Computed values

With PBEsol, we obtain for SrAl2B2S7 (R32) a formation energy of -0.89 eV per atom.
Calculations on trigonal titania (TiO2) (P3_221) with PBE (remark: doubtful) yield a direction-averaged hole mass m_h (harmonic mean) of 1.658 m_e. Experimentally, TiO2 (anatase, I41/amd) has a hole mass of 0.8 m_e.
With PBE, we obtain for rhombohedral zinc germanium nitride (ZnGeN2) (R-3m) a CBM effective mass of 0.40 m_e.
Calculations on trigonal ordered W0.5Mo0.5SSe (P3m1) (+1.5% biaxial strain parallel to (0001), zero out-of-plane strain) with vdW-DF-C09 yield a direction-averaged hole mass m_h (harmonic mean) of 0.722 m_e.
Calculations on ScCoO3 (P63/mmc) (at 3 GPa) with PBEsol yield a calculated band-gap energy of 0.00 eV.
With PBEsol, we obtain for orthorhombic GeSi2 (Imm2) (at 2 GPa) a maximum distance from Si to its first-shell neighbors of 2.390 Å and a volume strain ε_V of -2.193 %.
Calculations on orthorhombic CrCuCs2O4 (Cmc2_1) with r2SCAN yield a magnetic moment per atom of 0.12 μB/atom.
With LDA, we obtain for hexagonal ordered W0.5Mo0.5S2 (P-6m2) (+2.4% [11-20] uniaxial strain) a calculated band-gap energy of 0.71 eV. Measurements on unstrained W0.5Mo0.5S2 (alloy, P63/mmc) find a band gap of 1.4 eV (photoluminescence at ambient conditions).
With PBE, we obtain for hexagonal NbZrN2 (P-6m2) a mean atomic volume of 13.4 Å³ per atom.
With PBE, we obtain for tetragonal ordered ZnS0.25Se0.75 (P4/mmm) (remark: doubtful) a near-Fermi-level density of states (DOS, window half-width ≈ 0.2 eV) of 0.244 states/eV per atom.
With PET-OMAD-S (machine-learned potential), we obtain for Ge2Si4C (Cm) a Hill shear modulus of 60.20 GPa and a polycrystalline Young's modulus (Hill) of 149.9 GPa.
Calculations on a sheet of NbMoS3Se with LDA yield a calculated band-gap energy of 0.00 eV.
With PBE, we obtain for Mg2GeSnO6 (Cc) (+1% biaxial strain in the (100) plane) a CBM effective mass of 0.35 m_e.
With HSE06@PBE, we obtain for tetragonal ordered Sn0.1Si0.4Ge0.5 (I-4) (-0.8% [001] uniaxial strain) a calculated direct band gap of 1.851 eV.
With PBE, we obtain for RuCoAl (Cmcm) a near-Fermi-level density of states (DOS, window half-width ≈ 0.2 eV) of 0.804 states/eV per atom, a spin polarization near the Fermi level of -16.61 % and a maximum site-projected spin moment of 1.683 Bohr magnetons.
With PBEsol, we obtain for orthorhombic Sn2In3 (Fmmm) (ε_biax = +1.6% in the (001) plane) (remark: doubtful) a strain energy per atom of 1.580 meV per atom.
With CHGNet 0.3.0 (machine-learned potential), we obtain for a 2D form of copper indium selenophosphate (CuInP2Se6) (uniaxially strained by -2% along a shortest lattice vector) a strain energy per atom of -14.02 meV per atom and a σ_2D (uniaxial, tensile positive) of 0.146 N/m.
With PBEsol, we obtain for trigonal InAl2Ga3N3P3 (P31m) (ε_biax = +1.5% in the (11-20) plane) a strain energy per atom of 3.961 meV per atom and a ⟨σ_∥⟩ (tension positive) of 2.847 GPa.
With PET-OMat-S (machine-learned potential), we obtain for TiMoPt4 (F-43m) a lowest zone-center optical phonon frequency (negative if imaginary) of -85.03 cm⁻¹.
With HSE06@PBE, we obtain for tetragonal MgKSb (P4/nmm) (ε_biax = -4.5% in the (001) plane) a calculated direct band gap of 2.148 eV.
Calculations on trigonal ordered MoS1.5Se0.5 (P3m1) (-3% [1-100] uniaxial strain) with PBE (remark: doubtful: it includes the strain energy of another functional's geometry) yield a strain energy per atom of 19.82 meV per atom.
With GFN1-xTB (tight binding), we obtain for B1 indium(III) nitride a mean atomic volume of 14.3 Å³ per atom. Experiment gives InN (P63mc) a volume of 15.39 Å³/atom (diffraction).
Calculations on orthorhombic WIrO5 (Amm2) with SevenNet-l3i5 (machine-learned potential) yield a mean atomic volume of 13.5 Å³ per atom.
Calculations on In2Ga2Se3Te (Cm) (+1% biaxial strain in the (100) plane) with LDA yield a mean atomic volume of 27.3 Å³ per atom.